Simulation summary

Calculations on silver bismuth sulfide (AgBiS2) [R-3m] with PET-MAD-S 1.6 (machine-learned potential) yield a cell volume per atom of 22.3 A^3/atom. Experimentally, AgBiS2 (P-3m1) has a volume of 22.79 Å³/atom (diffraction).

Calculations on bcc iron [Im-3m] with DFT (PBE) yield a cell volume per atom of 11.3 A^3/atom. In the lab, Fe (Im-3m) shows a volume of 11.64 Å³/atom (10 K, diffraction).

With DFT (PBEsol), we obtain for Pb4GeSeTe4 [R3m] (-0.8% biaxial strain in the (0001) plane) a cell volume per atom of 30.6 A^3/atom.

With CHGNet 0.3.0 (machine-learned potential), we obtain for hafnium zirconium nitride (HfZr2N3) [P-3m1] (+2.25% uniaxial strain along [0001]) a cell volume per atom of 12.1 A^3/atom.

Calculations on cubic BaSnO3 [Pm-3m] with DFT (PBEsol) yield a cell volume per atom of 14.1 A^3/atom. When it is measured, the volume is 13.87 Å³/atom (diffraction).

Calculations on In2GaAl2P5 [Cm] (-3% biaxial strain in the (010) plane) with WC yield a cell volume per atom of 21.7 A^3/atom.

With DFT (PBEsol), we obtain for zirconium nickel zinc germanide (Zr2NiZnGe2) [Immm] (-0.8% biaxial strain in the (010) plane) a cell volume per atom of 15.9 A^3/atom.

With DFT (PBEsol), we obtain for hafnium rhodium germanide (HfRhGe) [P-62m] a cell volume per atom of 16.0 A^3/atom.

With SevenNet-l3i5+D3(BJ) (machine-learned potential), we obtain for cesium gold scandium chloride (Cs2AuScCl6) [Pmn21] (at 4 GPa) a cell volume per atom of 25.7 A^3/atom.

Calculations on strontium lutetium aluminum germanide (SrLuAl4Ge4) [P2/m] (+2.4% biaxial strain in the (001) plane) with DFT (PBE) yield a cell volume per atom of 22.7 A^3/atom.

Calculations on Co2NBr [P3m1] with DFT (PBE) (remark: doubtful) yield a cell volume per atom of 14.5 A^3/atom.

Calculations on rutile magnesium fluoride [P42/mnm] (+1% biaxial strain in the (001) plane) with PET-MAD-S 1.6+D3(BJ) (machine-learned potential) yield a cell volume per atom of 10.8 A^3/atom. In experiments on unstrained MgF2 (P42/mnm), the volume is 10.87 Å³/atom (diffraction).

Calculations on antifluorite beryllium carbide (+0.8% biaxial strain in the (110) plane) with DFT (LDA) yield a cell volume per atom of 6.6 A^3/atom. Experimentally, unstrained Be2C (Fm-3m) has a volume of 6.77 Å³/atom (diffraction).

Calculations on the Mn-Cu-Pt-Ga compound MnCuPtGa [F-43m] with PET-OMat-S (machine-learned potential) yield a cell volume per atom of 14.1 A^3/atom.

Calculations on A15 Ta3Ge [Pm-3n] with DFT (PBEsol) yield a cell volume per atom of 16.7 A^3/atom.

Calculations on RbBiS2 [R-3m] with MACE-MPA-0 (machine-learned potential) yield a cell volume per atom of 29.7 A^3/atom.

With DFT (PBEsol), we obtain for barium hafnium titanium selenide (Ba2HfTiSe6) [P-3m1] (+1% uniaxial strain along [0001]) a cell volume per atom of 26.1 A^3/atom.

With DFT (PBEsol), we obtain for calcium silver arsenide (CaAgAs) [P63/mmc] a cell volume per atom of 21.7 A^3/atom. As measured, CaAgAs (P-62m) has a volume of 21.32 Å³/atom (diffraction).

Calculations on Cs2LiBiBr6 [Fm-3m] (+1% uniaxial strain along [111]) with DFT (PBEsol) yield a cell volume per atom of 33.9 A^3/atom.

With PBE+D3, we obtain for indium gallium phosphide (In2GaP3) [Imm2] a cell volume per atom of 24.1 A^3/atom.

Calculations on SnSiC2 [P-4m2] with SevenNet-0 (machine-learned potential) yield a cell volume per atom of 13.2 A^3/atom.

Calculations on PbSi4C4Sn [Imm2] with DFT (PBE) yield a cell volume per atom of 14.2 A^3/atom.

With DFT (PBE), we obtain for Tm3Fe2Si3 [Cmcm] a cell volume per atom of 17.6 A^3/atom.

With optB88-vdW, we obtain for yttrium aluminum nitride (Y3AlN4) [Cm] a cell volume per atom of 15.9 A^3/atom.

With PET-OMAD-S+D3(BJ) (machine-learned potential), we obtain for yttrium indium gallium oxide (Y2InGaO6) [P-6m2] (at 4 GPa) a cell volume per atom of 12.7 A^3/atom.

Calculations on lead ruthenium oxide (PbRuO3) [Pm-3m] with DFT (PBE) yield a cell volume per atom of 12.6 A^3/atom.

Calculations on TiTaN2 [R-3m] with MACE-MPA-0 (machine-learned potential) yield a cell volume per atom of 10.1 A^3/atom.

With PET-OMAD-S (machine-learned potential), we obtain for Zr4Al2CN [P-3m1] (+1.2% biaxial strain in the (0001) plane) a cell volume per atom of 16.7 A^3/atom.

With PET-OMAD-S+D3(BJ) (machine-learned potential), we obtain for the Sr-Mg-Bi compound SrMg2Bi2 [P-3m1] (-2.4% uniaxial strain along [11-20]) a cell volume per atom of 29.4 A^3/atom.

With PET-MAD-S 1.6 (machine-learned potential), we obtain for Ge3Si5 [P3m1] a cell volume per atom of 21.1 A^3/atom.

Calculations on the Sc-Nb-Al compound ScNb3Al12 [P4mm] with DFT (PBE) yield a cell volume per atom of 16.3 A^3/atom.

With DFT (PBEsol), we obtain for SiGe5N8 [Pm] a cell volume per atom of 12.0 A^3/atom.